First-principles data

Crystal & Space group & System & Theory & Remark & Result & experiment \\
\hline
AgCuAu$_2$Sn$_2$ & Immm & +2% uniaxial strain along [100] & r²SCAN & - & density of electronic states g(E) within roughly 0.2 eV on either side of the Fermi level 0.318 states/eV per atom; E(ε) − E(0) 1.547 meV/atom; σ$_{uniaxial}$ (tensile > 0) 1.186 GPa & - \\
SnSi$_4$O$_9$ & C2 & - & HSE06 & - & shortest center-to-vertex distance in the O coordination polyhedron 1.600 Å; largest O–ligand distance in the first coordination shell 1.866 Å & - \\
Ir$_3$Pt$_2$Al$_5$ & P4/mmm & +1% biaxial strain in the (001) plane & vdW-DF-C09 & - & density of electronic states g(E) within roughly 0.2 eV on either side of the Fermi level 0.263 states/eV per atom & - \\
Mg$_3$MnO$_4$ & Pmmm & +1.6% biaxial strain in the (010) plane & PET-OMat-S (machine-learned potential) & - & E(ε) − E(0) 4.138 meV/atom; avg. in-plane stress (+ = tension) 3.894 GPa & - \\
Ru$_2$ZnGa & I4/mmm & - & PBEsol+DMFT & - & largest long-lived d-shell local moment in the paramagnetic state 0.337 Bohr magnetons; maximum equal-time d-shell moment 1.606 Bohr magnetons; quasiparticle mass enhancement 1.298 & - \\
Cr3Ni & Cmmm & - & SevenNet-0 (machine-learned potential) & doubtful: it relaxed to a cell whose proportions differ from the given one's by over 8% & polycrystalline shear modulus in the Voigt-Reuss-Hill approximation 49.84 GPa; Hill Young's modulus E$_H$ 138.9 GPa; polycrystalline Poisson's ratio ν (Hill average) 0.394; longitudinal sound speed in the polycrystalline material 6.038 km s⁻¹; polycrystalline transverse sound velocity 2.527 km s⁻¹; Debye temperature from elastic constants 377.9 K & - \\
Hf2TiGe2 & P4/mbm & - & PET-OMat-S (machine-learned potential) & - & single-crystal elastic constant C44 105.3 GPa; polycrystalline Poisson's ratio ν (Hill average) 0.260; longitudinal sound speed in the polycrystalline material 4.811 km s⁻¹; polycrystalline transverse sound velocity 2.739 km s⁻¹; Debye temperature from elastic constants 345.3 K & - \\
MgSnSeTe & P6$_3$mc & - & r2SCAN+rVV10 & - & m$_h$* (harmonic average over directions) 0.457 mₑ & - \\
CsMnBr$_3$ & P6$_3$/mmc & +1% biaxial strain in the (0001) plane & PBEsol+U & not the ground state & net magnetic moment μ 1.00 μB/atom & - \\
Ga4Al2AsSb5 & C2 & +1% biaxial strain in the (001) plane & r²SCAN & - & conduction-band effective mass 0.05 mₑ & - \\
MgPtNiIn & F-43m & at 8 GPa & PBEsol & - & density of electronic states g(E) within roughly 0.2 eV on either side of the Fermi level 0.483 states/eV per atom; ⟨v$_F$⟩ 6.953 10⁵ m/s & - \\
LiZrRhSi & F-43m & - & PBEsol & - & single-crystal elastic constant C44 102.1 GPa; polycrystalline Poisson's ratio ν (Hill average) 0.290; longitudinal sound speed in the polycrystalline material 6.247 km s⁻¹; polycrystalline transverse sound velocity 3.397 km s⁻¹; Debye temperature from elastic constants 463.3 K & - \\
PbB$_2$O$_4$ & Cccm & - & r2SCAN-L & doubtful: it includes the strain energy of another functional's geometry & E$_f$ -2.07 eV atom⁻¹ & PbB2O4 (phase not stated): formation enthalpy = -1556 kJ/mol (298 K) \\
Rh$_5$Cu & P$\bar{3}$m1 & - & HSE06 & - & V/N 13.3 Å3/atom & - \\
NaMoTl$_2$F$_6$ & Fm$\bar{3}$m & - & HSE06 & - & V/N 16.5 Å3/atom & volume = 16.17 Å³/atom (diffraction) \\
CaAgAsS4 & I-4 & I-4 order with 78% unlike pairs & r²SCAN & doubtful: the cells may differ in a second way, such as a distortion that only some of them made, so their differences needn't come from the stated change & ΔE relative to the I$\bar{4}$ ordered structure (100% unlike pairs) -20.55 meV/atom & - \\
BaSr$_2$RuSb$_2$O$_6$ & P3m1 & +3% biaxial strain in the (0001) plane & OFR2 & - & density of electronic states g(E) within roughly 0.4 eV on either side of the Fermi level 0.359 states/eV per atom & - \\
PtAgF6 & R-3 & at 4 GPa & PBEsol & - & V/N 12.5 Å3/atom & - \\
AgAlS2 & Pna21 & -1.5% uniaxial strain along [001] & HSE12s & doubtful & m$_h$* (harmonic average over directions) 1.295 mₑ & - \\
stannite Cu$_2$CdGeSe$_4$ & - & - & HSE06 & - & calculated smallest direct gap 0.955 eV & band gap = 1.2 eV (α, stannite type) \\
MgAu$_8$ & I4/mmm & - & r²SCAN & - & density 16.92 g/cc; nearest-neighbor distance averaged over all atoms 2.876 Å; lattice constant a 8.758 Å; c lattice constant 4.094 Å; ⟨d$_{NN}$⟩ (Au site, 12-fold coordination) 2.915 Å & - \\
CuBr$_2$ & C2/m & - & LDA & - & V/N 22.9 Å3/atom & volume = 25.58 Å³/atom (293 K, diffraction) \\
Ba3SSe2 & P-3m1 & - & PBEsol0 & - & calculated band gap 3.44 eV & - \\
Mg$_3$Zn$_3$S$_5$Se & P1 & +2.4% uniaxial strain along [100], other dimensions held & PET-OMAD-S (machine-learned potential) & - & E(ε) − E(0) 3.492 meV/atom; σ$_{uniaxial}$ (tensile > 0) 2.176 GPa & - \\
HgPb4S5 & R-3m & - & vdW-DF-cx & - & E$_f$ -0.65 eV atom⁻¹ & - \\
Cu$_2$InAlO$_4$ & P2/m & at 4.5 GPa & PBEsol & - & m$_h$* (harmonic average over directions) 1.085 mₑ & - \\
TiNbN$_2$ & R$\bar{3}$m & - & r²SCAN & - & E$_f$ -1.58 eV atom⁻¹ & - \\
ZrCrW & P$\bar{4}$m2 & - & PET-OMat-S (machine-learned potential) & without LO-TO splitting & highest phonon wavenumber at q = 0 (without LO–TO splitting) 313 cm⁻¹ & - \\
W$_2$Nb$_2$C$_3$ & C2/m & - & MACE-MPA-0 (machine-learned potential) & - & polycrystalline shear modulus in the Voigt-Reuss-Hill approximation 110.9 GPa; Hill Young's modulus E$_H$ 290.2 GPa; polycrystalline Poisson's ratio ν (Hill average) 0.308; longitudinal sound speed in the polycrystalline material 5.888 km s⁻¹; polycrystalline transverse sound velocity 3.100 km s⁻¹; Debye temperature from elastic constants 449.3 K & - \\
CoAu3 & Pm-3m & on the lattice of CoPt3 & EAM (force field) & - & longitudinal sound speed in the polycrystalline material 4.313 km s⁻¹; polycrystalline transverse sound velocity 1.770 km s⁻¹; Debye temperature from elastic constants 247.8 K & - \\
CrMnO$_2$F$_2$ & Cmmm & - & HSE06 & doubtful & calculated band gap 1.49 eV & - \\
ordered InP$_{0.25}$Sb$_{0.75}$ & I$\bar{4}$2m & - & SOGGA & - & incompressibility 49 GPa & - \\